1. Nb6PtAl [Pm-3]: DFT (r2SCAN) calculated density 9.358 g cm⁻³, average distance from each atom to its closest neighbor 2.646 Å, cell length a 5.172 Å, average nearest-neighbor distance around Nb (CN = 14) 3.005 Å
2. ordered Sc5Ag4Sn0.5Si0.5 [#139]: DFT (r2SCAN) calculated density 6.054 g cm⁻³, average distance from each atom to its closest neighbor 2.953 Å, cell length a 4.845 Å, lattice parameter c 34.10 Å, average nearest-neighbor distance around Si (CN = 8) 2.973 Å, average nearest-neighbor distance around Sn (CN = 8) 2.973 Å
3. MoPt2SeS4Te [#1]: r²SCAN+rVV10 calculated density 7.054 g cm⁻³, average distance from each atom to its closest neighbor 2.385 Å, cell length a 6.044 Å, lattice parameter b 6.181 Å, lattice parameter c 6.250 Å, average nearest-neighbor distance around Se (CN = 3) 2.579 Å
4. W4Os8GaSn3 [I4/mmm]: DFT (PBEsol) calculated density 18.09 g cm⁻³, average distance from each atom to its closest neighbor 2.727 Å, cell length a 5.783 Å, lattice parameter c 14.73 Å, average nearest-neighbor distance around Ga (CN = 8) 2.784 Å, average nearest-neighbor distance around Sn (CN = 8) 2.806 Å
5. iron carbide [#62]: DFT (PBEsol) calculated density 8.254 g cm⁻³, average distance from each atom to its closest neighbor 1.948 Å, cell length a 4.950 Å, lattice parameter b 6.669 Å, lattice parameter c 4.377 Å, average nearest-neighbor distance around Fe (CN = 2) 1.960 Å [experimental value: density 7.68 g/cm³ (cohenite (cementite), calculated from cell, X-ray), a = 5.084, b = 6.738, c = 4.514 Å (60 K, diffraction, on the paper's own axes)]
6. ordered Cd0.2Hg0.8Se0.6S0.4 [#1]: DFT (r2SCAN) calculated density 7.192 g cm⁻³, average distance from each atom to its closest neighbor 2.594 Å, cell length a 6.081 Å, lattice parameter b 7.442 Å, lattice parameter c 7.444 Å, average nearest-neighbor distance around Se (CN = 4) 2.672 Å
7. K2MgZrSe4 [#10]: DFT (r2SCAN) calculated density 4.027 g cm⁻³, average distance from each atom to its closest neighbor 2.849 Å, cell length a 6.959 Å, lattice parameter b 4.003 Å, lattice parameter c 7.898 Å, lattice angle β of the conventional cell 107.2 deg
8. ZnCdW2Se8 [P2]: DFT (r2SCAN) calculated density 7.183 g cm⁻³, average distance from each atom to its closest neighbor 2.501 Å, cell length a 5.532 Å, lattice parameter b 7.335 Å, lattice parameter c 6.708 Å, lattice angle β of the conventional cell 91.07 deg
9. Cs4Li3AgTi2Te8 [#5]: DFT (PBEsol) calculated density 4.663 g cm⁻³, average distance from each atom to its closest neighbor 2.912 Å, cell length a 13.02 Å, lattice parameter b 13.21 Å, lattice parameter c 8.044 Å, lattice angle β of the conventional cell 113.9 deg
10. Pd3PtCu4 [Im-3m]: DFT (r2SCAN) calculated density 12.03 g cm⁻³, average distance from each atom to its closest neighbor 2.583 Å, cell length a 5.965 Å, average nearest-neighbor distance around Pd (CN = 8) 2.583 Å, average nearest-neighbor distance around Pt (CN = 8) 2.583 Å
11. CuPd5In2SnSb [Pm]: DFT (r2SCAN) calculated density 9.482 g cm⁻³, average distance from each atom to its closest neighbor 2.648 Å, cell length a 5.522 Å, lattice parameter b 4.372 Å, lattice parameter c 7.731 Å, lattice angle β of the conventional cell 90.40 deg
12. TaTi2Fe3As3 [#38]: DFT (PBEsol) calculated density 9.328 g cm⁻³, average distance from each atom to its closest neighbor 2.412 Å, cell length a 3.700 Å, lattice parameter b 10.56 Å, lattice parameter c 6.098 Å, average nearest-neighbor distance around Ti (CN = 15) 2.846 Å
13. La2Sc2O4SeS [Amm2]: hybrid DFT (HSE06) calculated density 5.112 g cm⁻³, average distance from each atom to its closest neighbor 2.332 Å, cell length a 5.353 Å, lattice parameter b 5.424 Å, lattice parameter c 12.15 Å, average nearest-neighbor distance around Se (CN = 21) 3.540 Å
14. NbCoP [Pnma]: DFT (r2SCAN) calculated density 8.048 g cm⁻³, average distance from each atom to its closest neighbor 2.336 Å, cell length a 6.108 Å, lattice parameter b 3.575 Å, lattice parameter c 6.910 Å, average nearest-neighbor distance around Nb (CN = 13) 2.743 Å
15. SrCe2Au6Ge6 [#69]: DFT (PBEsol) calculated density 10.85 g cm⁻³, average distance from each atom to its closest neighbor 2.684 Å, cell length a 6.244 Å, lattice parameter b 10.41 Å, lattice parameter c 18.71 Å, average nearest-neighbor distance around Ce (CN = 16) 3.374 Å
16. V2CuNi [C2/m]: DFT (r2SCAN) calculated density 7.778 g cm⁻³, average distance from each atom to its closest neighbor 2.450 Å, cell length a 8.401 Å, lattice parameter b 4.922 Å, lattice parameter c 6.233 Å, lattice angle β of the conventional cell 132.0 deg
17. Ba2BiAs5 [#8]: DFT (r2SCAN) calculated density 6.016 g cm⁻³, average distance from each atom to its closest neighbor 2.711 Å, cell length a 10.37 Å, lattice parameter b 8.015 Å, lattice parameter c 6.187 Å, lattice angle β of the conventional cell 112.8 deg
18. CdHg3BeSTe4 [#6]: DFT (r2SCAN) calculated density 6.813 g cm⁻³, average distance from each atom to its closest neighbor 2.633 Å, lattice parameter b 4.434 Å, average nearest-neighbor distance around Cd (CN = 4) 2.758 Å, average nearest-neighbor distance around Hg (CN = 4) 2.757 Å
19. Sn2SiN4 [#74]: hybrid DFT (HSE06) calculated density 6.726 g cm⁻³, average distance from each atom to its closest neighbor 1.973 Å, cell length a 6.033 Å, lattice parameter b 6.136 Å, lattice parameter c 8.578 Å, average nearest-neighbor distance around Si (CN = 4) 1.943 Å
20. HfZrMoO6 [#8]: DFT (r2SCAN) calculated density 7.623 g cm⁻³, average distance from each atom to its closest neighbor 2.069 Å, cell length a 15.47 Å, lattice parameter b 3.313 Å, lattice parameter c 4.060 Å, lattice angle β of the conventional cell 104.9 deg
21. HfNbPt2Ge2 [#31]: DFT (r2SCAN) calculated density 13.66 g cm⁻³, average distance from each atom to its closest neighbor 2.564 Å, cell length a 3.948 Å, lattice parameter b 6.541 Å, lattice parameter c 7.595 Å, average nearest-neighbor distance around Hf (CN = 15) 3.052 Å
22. Mg4SnSe5 [#44]: hybrid DFT (HSE06) calculated density 3.587 g cm⁻³, average distance from each atom to its closest neighbor 2.602 Å, cell length a 4.229 Å, lattice parameter b 22.20 Å, lattice parameter c 6.023 Å, average nearest-neighbor distance around Se (CN = 4) 2.648 Å
23. Ga6Al4P8SbAs [Pm]: DFT (PBEsol) calculated density 3.792 g cm⁻³, average distance from each atom to its closest neighbor 2.374 Å, cell length a 6.777 Å, lattice parameter b 3.927 Å, lattice parameter c 16.13 Å, lattice angle β of the conventional cell 97.95 deg
24. Ag6NbSbSe6Te2 [R3m]: hybrid DFT (HSE06) calculated density 4.768 g cm⁻³, average distance from each atom to its closest neighbor 2.555 Å, cell length a 9.380 Å, lattice parameter c 21.81 Å, average nearest-neighbor distance around Nb (CN = 10) 2.880 Å, average nearest-neighbor distance around Sb (CN = 10) 3.055 Å